crystal; symmetry; case; method; calculated lowest direct band-gap energy E_dir [eV]; measured
TlInSe2; I4/mcm; (101) surface plane, 5.1 Å thick film; LDA; 1.575; bulk TlInSe2 (TlSe type, I4/mcm): smallest direct gap 1.36 eV (single crystal, forbidden direct transition fit, optical absorption)
rutile-type MgF2; -; -; PBEsol; 6.702; band gap 12.0 eV
MgCdZnTe3; P3m1; (11-20) surface plane, 6.8 Å thick film; HSE06@PBE; 2.520; -
Sc2InN3; I4/mmm; (110) surface plane, 9.2 Å thick film; PBE; 1.047; -
ilmenite MgTiO3; -; (11-20) surface plane, 7.6 Å thick film; PBE; 2.836; bulk MgTiO3 (geikielite, R-3): band gap 3.7 eV
alpha-GeSe; Pnma; sheet, 1 layer; HSE06@PBE; 1.488; GeSe (Pnma): smallest direct gap 1.52 eV (nanostructure, 4 layers, diffuse reflectance)
ordered Mg0.5Zn0.5Se; P3m1; (11-20) surface plane, 6.2 Å thick film; PBE0@PBE; 4.178; -
Ta2O5; Cmmm; (100) surface plane, 3.9 Å thick film; PW91; 2.851; bulk Ta2O5 (Amm2): band gap 4.0 eV (powder, diffuse reflectance)